{"compound": "ScGaAl2N4", "space_group": "Cm", "method": "DFT (PBE)", "volume per atom [Å^3/atom]": 11.9}
{"compound": "cubic intermetallic KRbAu2", "space_group": "Fm-3m", "method": "DFT (PBE)", "volume per atom [Å^3/atom]": 34.8}
{"compound": "monoclinic TaSbSe5", "space_group": "Pm", "system": "under 12 GPa pressure", "method": "DFT-LDA", "volume per atom [Å^3/atom]": 20.6}
{"compound": "rhombohedral Ti5C2N3", "space_group": "R-3m", "system": "ε_biax = -1% in the (0001) plane", "method": "MS2", "volume per atom [Å^3/atom]": 9.6}
{"compound": "monoclinic InGa2Al3N6 (indium gallium aluminum nitride)", "space_group": "Cm", "method": "DFT (PBEsol)", "volume per atom [Å^3/atom]": 11.5}
{"compound": "trigonal GaAlAs2 (gallium aluminum arsenide)", "space_group": "P3m1", "system": "ε_biax = +1% in the (0001) plane", "method": "DFT (PBEsol)", "volume per atom [Å^3/atom]": 23.3}
{"compound": "cubic CsPbCl3", "space_group": "Pm-3m", "method": "PBE+D3(BJ)", "volume per atom [Å^3/atom]": 37.1, "experiment": "volume 35.22 Å³/atom (diffraction)"}
{"compound": "trigonal Ti2SSe3", "space_group": "P3m1", "method": "PBE+D3(BJ)", "volume per atom [Å^3/atom]": 20.4}